Computed values

At the PBEsol level, monoclinic ordered Ga<sub>0.4</sub>Al<sub>0.6</sub>P (Cm, No. 8) shows a lowest optical phonon at the zone centre (negative if imaginary) of 90.41 cm⁻¹, a mean electronic relative permittivity of 9.180 and a long-wavelength refractive index (mean over directions) of 3.030.

At the HSE06 level, cubic antiperovskite Ca<sub>3</sub>GeO shows a lattice constant a of 4.717 Å, a density of 3.305 g/cm³, a mean distance to the nearest neighbour of 2.554 Å and a mean distance from Ge to its 12 nearest neighbours of 3.335 Å. In the lab, it shows a = 4.728 Å (diffraction).

According to optB88-vdW, monoclinic C2 Si2 Ta3 V1 (Pm, No. 6) (remark: doubtful: the average over energy may be far from the value at the Fermi level itself, and can even change the other way) has a density of states within about 0.2 eV of the Fermi level of 0.514 states/eV per atom.

According to r²SCAN, Ba2CdWO6 (I4/m) has a static dielectric constant of 27.3.

At the PET-MAD-S 1.6 (machine-learned potential) level, hexagonal C2 Si1 Ti2 W1 (P-6m2, No. 187) shows a formation energy of -0.71 eV per atom.

At the rVV10 level, triclinic F4 N2 Ta1 (P-1, No. 2) (under uniaxial strain of +3% in the [001] direction) shows a lowest optical phonon at the zone centre (negative if imaginary) of 23.55 cm⁻¹.

At the PBEsol+SOC level, trigonal Na1 Rh1 S2 (P-3m1, No. 164) shows an electron effective mass of 0.36 electron masses.

According to PBEsol, tetragonal Mo1 N4 Ti1 Zr2 (I4/mmm, No. 139) has a bulk modulus of 292 GPa.